DFT results

r²SCAN predicts that NbMoB3 in Cmcm has an average volume per atom of 10 Å³/atom.
r²SCAN predicts that Ti5BSb3 in P63/mcm has an average volume per atom of 17 Å³/atom.
r²SCAN gives Ti2PtN in Cmcm an average volume per atom of 13 Å³/atom.
PBEsol gives A15 V3Ge in Pm-3n an average volume per atom of 13 Å³/atom. When V3Ge (Pm-3n) is measured, the volume is 13.55 Å³/atom (diffraction).
r²SCAN gives V4C3H in R-3m an average volume per atom of 9 Å³/atom.
r2SCAN+rVV10 predicts that Hg3TeS2 in Cc has an average volume per atom of 28 Å³/atom.
r²SCAN gives LiSc4Se5S in C2/m an average volume per atom of 21 Å³/atom.
r2SCAN+rVV10 gives K2ZnSi2O6 in C2221 an average volume per atom of 14 Å³/atom. When it is measured, the volume is 14.29 Å³/atom (293 K, diffraction).
r²SCAN predicts that Pd8AuTe2 in Pnma has an average volume per atom of 17 Å³/atom.
r2SCAN+rVV10 predicts that HfTe4 in P4/mcc has an average volume per atom of 31 Å³/atom.
PBE0 gives ZnCN2 in I-42d an average volume per atom of 13 Å³/atom. Experimentally, it has a volume of 13.16 Å³/atom (293 K, diffraction).
r2SCAN+rVV10 gives Ba4Sr8Ca in R-3m an average volume per atom of 56 Å³/atom.
r²SCAN predicts that K2NaAlP2 in Ibam has an average volume per atom of 25 Å³/atom.
r2SCAN+U predicts that spinel MgIn2O4 has an average volume per atom of 13 Å³/atom.
r²SCAN predicts that In3Te2 in R-3m has an average volume per atom of 31 Å³/atom.
r2SCAN+rVV10 gives Ag2GeTe2Se in Imm2 an average volume per atom of 29 Å³/atom.
r²SCAN predicts that Nb2ReB2 in P4/mbm has an average volume per atom of 12 Å³/atom.
r²SCAN predicts that Pr3Pd2Ge3 in Cmcm has an average volume per atom of 23 Å³/atom.
HSE06 predicts that TlFeMo2O8 in P-3m1 has an average volume per atom of 18 Å³/atom.
r2SCAN+rVV10 gives CdAlSbS in Pmn21 an average volume per atom of 27 Å³/atom.
r²SCAN gives ScNbGe in I4/mmm an average volume per atom of 19 Å³/atom.
r²SCAN gives FeCo3Ni3 in R3 an average volume per atom of 11 Å³/atom.
r2SCAN0 predicts that Y3GaO6 in Cmc21 has an average volume per atom of 13 Å³/atom.
r²SCAN gives InGa3Te4 in P63mc an average volume per atom of 33 Å³/atom.
r²SCAN gives Mg4CdTe5 in R3m an average volume per atom of 34 Å³/atom.
r2SCAN+rVV10 predicts that Mg2SeS in R-3m has an average volume per atom of 19 Å³/atom.
r²SCAN predicts that Zr3Se4 in Cmmm has an average volume per atom of 22 Å³/atom.
r²SCAN gives GaAl3N4 in Pmn21 an average volume per atom of 11 Å³/atom.
r²SCAN gives Dy2AlGe in Amm2 an average volume per atom of 24 Å³/atom.
r²SCAN predicts that G-phase Hf6Co16Ge7 has an average volume per atom of 13 Å³/atom.
r2SCAN+U gives HgNiF6 in R-3 an average volume per atom of 13 Å³/atom.
r²SCAN predicts that normal spinel MgAl2O4 has an average volume per atom of 9 Å³/atom. Experimentally, it has a volume of 9.45 Å³/atom (diffraction).